DFT results

RbLuF4 (space group R-3m) by PBEsol → bulk modulus 60 GPa
InPd<sub>2</sub>P (space group Pmn2<sub>1</sub>, no. 31) by PET-OMAD-S (machine-learned potential) → bulk modulus 130 GPa
BiMg<sub>2</sub>Sb<sub>3</sub>O<sub>12</sub> (space group Cmm2, no. 35) by r2SCAN → bulk modulus 174 GPa
TaSiC<sub>2</sub> (space group P3m1, no. 156) by PET-OMat-S (machine-learned potential) → bulk modulus 191 GPa
rutile germanium dioxide (space group P4<sub>2</sub>/mnm, no. 136) by PET-OMat-S (machine-learned potential) → bulk modulus 199 GPa [experimental value: bulk modulus = 265 GPa (rutile, single crystal, isothermal, K' assumed 4, diamond anvil cell XRD)]
ZnIn2S4 (space group I-4) by PBEsol → bulk modulus 36 GPa
niobium arsenide (space group Fm-3m, no. 225) by r2SCAN → bulk modulus 154 GPa [experimental value: NbAs (tetragonal, I41md): bulk modulus = 180 GPa (high-pressure XRD)]
GaAlNP (space group P3m1) by MACE-MPA-0 (machine-learned potential) → bulk modulus 95 GPa
ZrNb2TaSi8 (space group C222) by PET-OMat-S (machine-learned potential) → bulk modulus 160 GPa
ordered Sn<sub>0.2</sub>Si<sub>0.8</sub>C (space group R3m, no. 160) by PET-OMat-S (machine-learned potential) → bulk modulus 179 GPa
ordered CdS<sub>0.5</sub>Se<sub>0.5</sub> (space group P4/mmm, no. 123) by rVV10 → bulk modulus 67 GPa
magnesium oxide (space group P4<sub>2</sub>/mnm, no. 136) by PET-OMat-S (machine-learned potential) → bulk modulus 106 GPa [experimental value: MgO (phase not stated): bulk modulus = 160 GPa (single crystal, adiabatic, Birch-Murnaghan fit, shock-wave Hugoniot)]